First-principles data

| crystal | space group | functional | result | experiment |
|---|---|---|---|---|
| KF | Fm-3m | r2SCAN+D3 | elastic constant C33 84.4 GPa; elastic constant C44 12.0 GPa; elastic constant C66 12.0 GPa | C44 = 12.3 GPa (at room temperature, on a single crystal) |
| terbium vanadate (TbVO4) | I41/amd | r2SCANh | volume per atom 13.3 Å³ per atom | volume = 13.58 Å³/atom (diffraction) |